Computed values

spinel CdAl2S4 | SevenNet-0 (machine-learned potential) | shear modulus (Hill average): 27.75 GPa | Young's modulus (Hill average): 75.03 GPa | elastic constant C11: 103.5 GPa | elastic constant C12: 74.96 GPa | elastic constant C44: 43.20 GPa
NaCdSb (No. 62), under biaxial strain of -0.8% in the (001) plane | MACE-MPA-0 (machine-learned potential) | lowest optical phonon at the zone centre (negative if imaginary): 38.43 cm⁻¹
B1 BaS | r2SCAN (remark: without LO-TO splitting) | highest zone-center phonon: 146 cm-1 [expt.: highest zone-centre phonon = 150 cm⁻¹ (infrared reflection TO mode)]
Co3Ni3Cu2 (No. 25), +2% equibiaxial strain in (100), other strain components zero | EAM (force field) | energy relative to the unstrained cell: 9.730 meV/atom | mean in-plane stress, positive in tension: 6.494 GPa
HfNbTe4, two-dimensional (2D) nanosheet | PBEsol+SOC | density of states within about 0.2 eV of the Fermi level: 0.570 states/eV per atom
MnP-type NiGe, +1.6% equibiaxial strain in (001), other strain components zero | PBE | mean distance to the nearest neighbour: 2.371 Å | shortest distance from Ni to its first shell of neighbours: 2.371 Å | longest distance from Ni to its first shell of neighbours: 2.837 Å
KAgAlF5 (Pmmm), +1.12% shear strain between [001] and [100] | PBE+D3 | electron effective mass: 0.68 m_e
PbZrO3 (No. 38) | HSE06@PBE | calculated smallest direct gap: 3.971 eV
TaNbC2 (No. 123), -0.75% strain applied along the [110] axis | WC | volume: 11 Å³/atom
YAgTe2 (P-421m) | r2SCAN | formation energy: -1.1 eV/atom
HfSnS4 (Cm) | MACE-MPA-0 (machine-learned potential) (remark: without LO-TO splitting) | highest zone-center phonon: 351 cm-1
TiNbSi2 (No. 65), under biaxial strain of -1.2% in the (001) plane | PBEsol | density of states within about 0.2 eV of the Fermi level: 0.541 states/eV per atom | energy relative to the unstrained cell: 2.884 meV/atom | mean in-plane stress, positive in tension: -2.264 GPa